First-principles data

orthorhombic CdAs2 (No. 33)
functional: r²SCAN
volume: 27.5 Å³ per atom

orthorhombic ZnGeN2 (No. 33)
functional: r²SCAN
volume: 11.4 Å³ per atom
measured: volume = 11.40 Å³/atom (diffraction)

MgBeBN (P-3m1)
functional: r²SCAN
volume: 8.4 Å³ per atom

monoclinic K6AlVO6 (No. 8)
functional: r²SCAN+U
volume: 17.6 Å³ per atom